DFT results

Cs₂BrCl [R-3m], (11-20)-oriented surface, 10.0 Å thick film; HSE06@PBE; calculated energy gap: 5.10 eV
InGaPAs [Pm], (010) surface, 6.1 Å film; HSE06@PBE; calculated energy gap: 1.09 eV
β-Si3N4 [P63/m]; PW91; calculated energy gap: 4.30 eV; vs experiment: Si3N4 (amorphous): band gap = 5.0 eV (stoichiometric)
Sn₃GeS₆Se₂ [C2/m]; GGA-PBE; calculated energy gap: 0.35 eV
zinc-blende SnGe, (110)-oriented surface, 4.3-Å-thick slab passivated with hydrogen; GGA-PBEsol; calculated energy gap: 1.49 eV
Zr₃HfS₈ [C222]; HSE; calculated energy gap: 1.16 eV
ferroelectric NbLiO₃; mBJ; calculated energy gap: 4.16 eV; vs experiment: optical gap = 3.78 eV (single crystal, indirect, non-reduced crystal, optical absorption)
BaSi₆ [Cmcm]; LDA; calculated energy gap: 0.00 eV
Ga₃SbAs₂ [P3m1], (11-20)-oriented surface, 4.2 Å thick film; GGA-PBE; calculated energy gap: 1.28 eV
α-Ti [P6₃/mmc], (0001)-oriented surface, 13.7 Å thick film; MS2; calculated energy gap: 0.00 eV; vs experiment: bulk Ti (P63/mmc): band gap = 0 eV (a metal, no gap)
MoSn₃O₈ [Immm]; LDA; calculated energy gap: 0.00 eV
Sr₃AsBr₃ [Pm-3m]; HSE06@PBE; calculated energy gap: 2.36 eV
PbI₂ [P6₃mc], atomically thin sheet, layer count 4; r²SCAN+rVV10; calculated energy gap: 2.63 eV; vs experiment: bulk PbI2 (4-layer polytype, P63mc): band gap = 2.54 eV (1.5 K)
Pb, (0001) surface slab, thickness of about 15 Å, with substitution of the outermost Pb by Sn; PW91; calculated energy gap: 0.00 eV
BN [P-6m2]; GW (G₀W₀@PBE); calculated energy gap: 6.06 eV; vs experiment: optical gap = 6.04 eV (deep-UV cryogenic micro-photoluminescence of the exciton)
GaBP₂ [P3m1], (11-20)-oriented surface, 5.2 Å thick film; HSE06@PBE; calculated energy gap: 0.72 eV
CuPt-ordered Ga₂PAs, (11-20)-oriented surface, 7.8 Å thick film; LDA; calculated energy gap: 1.01 eV; vs experiment: bulk Ga2PAs (alloy, F-43m): band gap = 2.0 eV (300 K)
MnRhS₄ [P2₁/c], (010)-oriented surface, 5.5 Å thick film; GGA-PBEsol (remark: doubtful); calculated energy gap: 0.00 eV
Ta₂MgO₆ [P4₂/mnm], (001)-oriented surface, 9.2 Å thick film; GGA-PBEsol; calculated energy gap: 2.59 eV; vs experiment: Ta2MgO6 (P42/mnm): optical gap = 4.28 eV (at an unstated temperature, from the absorption edge in transmission, on a single crystal)
W₃GeSi₅ [Imm2], (010)-oriented surface, 14.6 Å thick film; GGA-PBE; calculated energy gap: 0.00 eV
B1 ZrN, (001)-oriented surface, 20.5 Å thick film; r²SCAN; calculated energy gap: 0.00 eV; vs experiment: bulk ZrN (Fm-3m): band gap = 0 eV (a metal, no gap)
Mg₆AsP₂Br₃ [R32]; HSE06@PBE; calculated energy gap: 1.51 eV
Al₃PN₂ [Cmc2₁], (110)-oriented surface, 5.0 Å thick film; PBE0@PBE; calculated energy gap: 3.53 eV
Sc₃HfN₄ [Pm-3m]; GGA-PBEsol; calculated energy gap: 0.00 eV
GeSb₂Se₄ [R3m]; HSE (remark: doubtful: the step to a band edge, which was taken from another method's bands, may not hold here); calculated energy gap: 0.34 eV
BeTe [F-43m]; GGA-PBE; calculated energy gap: 1.95 eV; vs experiment: band gap = 2.8 eV (indirect)
Sn₂S₃Se [Cm]; HSE; calculated energy gap: 1.74 eV
In₂Mg₅ [C2/m]; r²SCAN; calculated energy gap: 0.00 eV
C [R-3], (10-11)-oriented surface, 3.9-Å-thick slab passivated with hydrogen; HSE06@PBE; calculated energy gap: 4.54 eV; vs experiment: bulk C (diamond, Fd-3m): band gap = 5.4 eV (300 K)
AlBP₂ [P3m1], (11-20)-oriented surface, 7.0 Å thick film; HSE06@PBE; calculated energy gap: 1.90 eV
ZnAgTi₂ [P4/mmm], (110)-oriented surface, 4.0 Å thick film; GGA-PBEsol; calculated energy gap: 0.00 eV
FeLaSi [P4/nmm], (100)-oriented surface, 6.1 Å thick film; GGA-PBE (remark: doubtful); calculated energy gap: 0.00 eV